Computed values

compound	space group	system	experimental value	functional	remark	result
NbTaRu<sub>2</sub>N<sub>4</sub>	P3m1	-	-	DFT-r2SCAN	-	density of states N(E) averaged over approximately E<sub>F</sub> ± 0.2 eV 0.441 states/eV per atom
MoTaCN	Imm2	-	-	DFT-PBEsol	-	atomic volume 10.4 A^3/atom
SnAuIn	F-43m	in the unit cell of InNiSn	-	DFT-PBEsol	-	electron-phonon resistivity at 300 K 9.3 μΩ·cm
inverse perovskite InTi<sub>3</sub>N	-	uniaxial strain ε = +4.5% along [001]	-	SG4	-	longitudinal stress in uniaxial tension (+) or compression (−) 3.290 GPa
KGeP	R3m	-	-	DFT-PBEsol	-	electron effective mass 0.31 mₑ
Cs2RbI3	P-3m1	-	-	DFT-PBEsol	-	formation energy -1.68 eV/atom
rhombohedral NbKO<sub>3</sub>	R3m	-	highest zone-centre phonon = 600 cm⁻¹ (A1(TO) frequency)	DFT-PBEsol	without LO-TO splitting	highest-frequency Γ mode without LO–TO splitting 568 cm^-1
Po<sub>3</sub>TeCl<sub>4</sub>	Cm	-	-	optPBE-vdW	-	atomic volume 32.7 A^3/atom
La<sub>2</sub>InGe<sub>3</sub>Al<sub>4</sub>	Amm2	-	-	DFT-HSE06	-	formation energy -0.40 eV/atom
Nb<sub>2</sub>Ta<sub>3</sub>TiC<sub>3</sub>	P3m1	-	-	MS2	-	density of states N(E) averaged over approximately E<sub>F</sub> ± 0.2 eV 0.484 states/eV per atom
HfZr2NbN4	Pmm2	-	-	DFT-PBEsol	-	atomic volume 11.3 A^3/atom
Al<sub>2</sub>GaInN<sub>4</sub>	P-42m	+2% (001) biaxial strain, out-of-plane dimension fixed	-	DFT-HSE06	-	theoretical band-gap energy 2.89 eV
Sn<sub>4</sub>Pb<sub>2</sub>Te<sub>3</sub>Se<sub>3</sub>	C2/m	-	-	DFT-r2SCAN	-	theoretical density 6.823 g/cm3; nearest-neighbor distance averaged over all atoms 3.029 Å; unit-cell edge length a 7.620 Å; b-axis length 13.37 Å; c lattice constant 7.656 Å; conventional unit cell angle β 109.7 °
Al5PAs2Sb2	Imm2	-	-	HSE12s	-	lowest optical phonon frequency at Γ (imaginary shown as negative) 61.07 cm^-1
TiSi2C3	P3m1	at 5 GPa	-	GW (G0W0 from PBE)	-	theoretical minimum direct energy gap 1.855 eV
PdBa<sub>2</sub>H<sub>4</sub>	I4/mmm	-	-	DFT-PBEsol	doubtful: two programs disagree under PBEsol	hole effective mass m<sub>h</sub>* harmonically averaged over directions 2.604 mₑ
Hf2NbN2	R3m	-	-	M11-L	-	density of states N(E) averaged over approximately E<sub>F</sub> ± 0.2 eV 0.305 states/eV per atom
Xe	P6<sub>3</sub>/mmc	at 4.5 GPa	Xe (fcc, Fm-3m) at ambient pressure: band gap = 9.3 eV	sX-LDA	-	theoretical minimum direct energy gap 7.314 eV
BeZnS2	Pmn21	-	-	DFT-r2SCAN	-	electron effective mass 0.40 mₑ
Tl<sub>2</sub>ICl	Amm2	-0.5% isotropic strain within the (001) plane	-	RS-DDH	-	theoretical minimum direct energy gap 2.600 eV
ZnCa<sub>2</sub>F<sub>6</sub>	P-3m1	-	-	PET-MAD-S 1.6 (machine-learned potential)	-	elastic stiffness c44 46.93 GPa; isotropic Poisson ratio (VRH) 0.334; speed of sound (longitudinal, polycrystalline) 6.033 km s⁻¹; transverse elastic wave velocity in the polycrystal 3.015 km s⁻¹; Θ<sub>D</sub> (elastic) 444.8 K
AgAsSe	P-3m1	-	-	PET-MAD-S 1.6 (machine-learned potential)	-	elastic stiffness c11 52.24 GPa; elastic stiffness c12 56.03 GPa; elastic stiffness c13 41.67 GPa; elastic stiffness c33 88.36 GPa; elastic stiffness c44 13.37 GPa
SnHfSi<sub>2</sub>CGe<sub>3</sub>	Cm	-	-	DFT-PBEsol	-	formation energy 0.21 eV/atom
In<sub>2</sub>MgS<sub>4</sub>	I-4	-	-	r²SCAN+D3(BJ)	-	electron effective mass 0.27 mₑ